DFT results

compound  symmetry  method  energy of formation [eV per atom]  measured
Na2ZrO3  C2/m  r2SCAN+rVV10  -2.85  Na2ZrO3 (C2/c): formation enthalpy = -1686 kJ/mol, or -2.913 eV/atom (powder, 298.15 K, hydrofluoric-acid solution calorimetry)
CaScGe2  Pmmn, #59  DFT (r2SCAN)  -0.77  -
RbTa(BO3)2  R-3m, #166  DFT (r2SCAN)  -2.77  -
LaErAl4  P6/mmm, #191  DFT (r2SCAN)  -0.53  -
Nb4Ni3Si4  Pm  DFT (r2SCAN)  -0.65  -
rock-salt PbSe  -  r2SCAN+rVV10  -0.67  formation enthalpy = -102.93 kJ/mol
Ca2ZrHO2  P4/nmm  r2SCAN+rVV10  -2.19  -
KY2AgS4  R3m, #160  DFT (r2SCAN)  -1.87  -
Y3Rh2Cu2Zn4  Immm  DFT (r2SCAN)  -0.49  -
TiP2  C2/m, #12  DFT (r2SCAN)  -0.70  -
Lu6WO12  R-3, #148  DFT (r2SCAN)  -3.60  -
ordered Mg0.5Zn0.5O  R-3m, #166  r2SCAN+rVV10  -2.31  -
beta-HfNI  -  rev-vdW-DF2  -1.49  -
ZrPdGe  Pnma  r2SCAN+rVV10  -0.97  -
AcIr2B2  P6222  DFT-PBE  -0.63  -
Ti2Rh  I4/mmm, #139  r2SCAN+rVV10  -0.66  -
LiCuNb2S4  R-3m, #166  DFT (r2SCAN)  -1.20  -
SmPdCd  P-62m, #189  DFT (r2SCAN)  -0.73  -
Rb2BaO2  P-3m1, #164  r2SCAN+rVV10  -1.76  -
Na2ZnCl4  Pnma, #62  DFT (r2SCAN)  -1.81  -
Ga2Hf5N6  R-3m  DFT (r2SCAN)  -1.50  -
Sr2ZnF6  P21/c, #14  DFT-PBEsol  -3.38  -
BiIO6  R3  r2SCAN+rVV10  -0.39  -
ThPt2Si2  P4/nmm  DFT (r2SCAN)  -1.19  -